Simulation summary

| crystal | symmetry | system | experiment | theory | remark | result |
|---|---|---|---|---|---|---|
| Sr4Au3Sb | I4/mmm | -1% biaxial strain in the (001) plane | - | r²SCAN+SOC | - | density of electronic states g(E) within roughly 0.2 eV on either side of the Fermi level 0.475 states/eV per atom; E(ε) − E(0) 1.499 meV/atom; direction-averaged in-plane stress σ<sub>ip</sub> (positive for tension) -0.819 GPa |
| tetragonal PdCoY<sub>2</sub>C | P4/mmm, tetragonal | - | - | DFT-r2SCAN | - | cell parameter a 4.967 Å; lattice parameter c 3.571 Å; mass per unit volume 6.693 g/cc; mean nearest-neighbour (NN) spacing 2.319 Å; shortest Co–neighbor distance in the first coordination shell 1.786 Å; maximum first-shell Co–neighbour separation r<sub>max</sub> 1.786 Å |
| monoclinic SnTl<sub>2</sub>F<sub>2</sub>Cl<sub>4</sub> | C2/m, monoclinic | biaxially strained by +1% in the (001) plane | - | vdW-DF-cx | - | direction-averaged hole mass m<sub>h</sub> (harmonic mean) 0.763 m₀ |
| monoclinic AsPTe<sub>3</sub> | C2/m, monoclinic | - | - | B3PW91 | doubtful | theoretical band gap 0.74 eV |
| TiAl5TaFe2 | Cm | - | - | PET-OMat-S (machine-learned potential) | - | mean atomic volume 14.8 Å^3/atom |
| rhombohedral Zn<sub>3</sub>Mg<sub>4</sub>O<sub>7</sub> | R-3m, rhombohedral | biaxially strained by -1% in the (0001) plane | - | mBJ | - | theoretical direct gap E<sub>g</sub>,dir 4.320 eV |
| orthorhombic ZnPd<sub>2</sub>Ca<sub>2</sub> | Immm, orthorhombic | shear strain of +3.6% between the [010] and [100] directions | - | HSE12 | - | theoretical band gap 0.00 eV |
| hexagonal Cu<sub>2</sub>Co<sub>3</sub>Ba | P6/mmm, hexagonal | - | - | DFT-PBEsol | - | isotropic aggregate V<sub>S</sub> 2.310 km/s; elastic Debye temperature θ<sub>D</sub> 312.8 K |
| tetragonal PdPt<sub>2</sub>Co | P4/mmm, tetragonal | - | - | PBEsol+DMFT | - | largest paramagnetic-state d-shell local moment at long times 1.325 μ_B; maximum short-time (τ = 0) d-shell moment 1.807 μ_B; ratio of the quasiparticle effective mass to the band mass 2.254 |
| triclinic C<sub>8</sub>H<sub>10</sub>N<sub>2</sub>O<sub>6</sub> | P1, triclinic | -1.2% uniaxial strain parallel to [100] | unstrained C8H10N2O6 (P1): volume 9.63 Å³/atom (293 K, diffraction) | PET-MAD-S 1.6+D3(BJ) (machine-learned potential) | - | mean atomic volume 9.0 Å^3/atom |
| cubic ordered V<sub>6</sub>WSi<sub>0.5</sub>Ge<sub>0.5</sub> | Fm-3, cubic | - | - | PET-OMat-S (machine-learned potential) | - | lowest Γ-point phonon frequency excluding acoustic modes (imaginary reported as negative) 123.9 1/cm |
| hexagonal ZrPo | P6<sub>3</sub>/mmc, hexagonal | +1% uniaxial strain parallel to [1-100] | - | DFT-r2SCAN | - | lowest Γ-point phonon frequency excluding acoustic modes (imaginary reported as negative) 92.13 1/cm |
| Ni6Al5Sn | Cmmm | - | - | DFT-HSE06 | - | theoretical band gap 0.00 eV |
| monoclinic C<sub>10</sub>H<sub>10</sub>F<sub>6</sub>IN<sub>2</sub>P | C2/m, monoclinic | - | volume 12.15 Å³/atom (100 K, diffraction) | PET-MAD-S 1.6+D3(BJ) (machine-learned potential) | - | mean atomic volume 12.0 Å^3/atom |
| trigonal ZrSe<sub>2</sub>O<sub>6</sub> | P-3m1, trigonal | - | - | rev-vdW-DF2 | doubtful | direction-averaged hole mass m<sub>h</sub> (harmonic mean) 1.903 m₀ |
| monoclinic sulfurous anhydride | P2<sub>1</sub>, monoclinic | under 1 GPa | SO2 (Aea2) at ambient pressure: volume 18.45 Å³/atom (143 K, diffraction) | r²SCAN+D3(BJ) | - | mean atomic volume 16.0 Å^3/atom |
| cubic AlNi<sub>4</sub>W | F-43m, cubic | - | - | HSE03 | doubtful | mean atomic volume 11.9 Å^3/atom |
| cubic AlBa<sub>2</sub>SbO<sub>6</sub> | Fm-3m, cubic | - | - | DFT-PBEsol | - | static dielectric constant κ 17.0 |
| monoclinic FeNb<sub>5</sub> | C2/m, monoclinic | - | - | DFT-PBEsol | - | mean atomic volume 16.2 Å^3/atom |
| hexagonal ZnSnS<sub>2</sub> | P6<sub>3</sub>mc, hexagonal | lattice parameters set to SnZnSe<sub>2</sub> values | - | r²SCAN+rVV10 | - | electron effective mass m* 0.47 m₀ |
| tetragonal Ru<sub>2</sub>N | I4<sub>1</sub>/amd, tetragonal | - | - | DFT-r2SCAN | - | formation enthalpy 0.47 eV atom⁻¹ |
| monoclinic CdAgCsS<sub>2</sub> | P2/c, monoclinic | - | - | DFT-r2SCAN | - | electron effective mass m* 0.37 m₀ |
| tetragonal AlLiPdSc | I-4m2, tetragonal | - | - | DFT-r2SCAN | - | isotropic aggregate V<sub>S</sub> 3.182 km/s; elastic Debye temperature θ<sub>D</sub> 419.2 K |
| hexagonal HfIn<sub>2</sub>CdO<sub>6</sub> | P-6m2, hexagonal | - | - | DFT-HSE06 | doubtful: it includes the strain energy of another functional's geometry | formation enthalpy -1.86 eV atom⁻¹ |